PBEsol run on Ta2Nb3MoC6 [P3m1] finished: theoretical energy gap = 0.00 eV
RPBE run on Ni2InSb [Immm], at 8 GPa finished: theoretical energy gap = 0.00 eV
revTPSS run on LaScSi₂O₇ [C2] finished: theoretical energy gap = 4.98 eV
PBE run on chalcopyrite BeSiN₂, +0.8% uniaxial deformation along [001] finished: theoretical energy gap = 3.60 eV
GW (G₀W₀@PBE) run on wurtzite MgO, shear strain of +5.4% between the [1-100] and [0001] directions finished: theoretical energy gap = 5.44 eV [observed: unstrained MgO (Fm-3m): band gap 7.77 eV (reflectance)]
PBE run on LaGaSe₃ [R-3c] finished: theoretical energy gap = 0.00 eV
PBEsol run on ZrTiN₂ [P-6m2], biaxially strained by +1.5% in the (0001) plane, cell otherwise fixed finished: theoretical energy gap = 0.00 eV
PBE0@PBE run on Bi₂S₃, 2D sheet, biaxially strained in plane by +2% finished: theoretical energy gap = 2.14 eV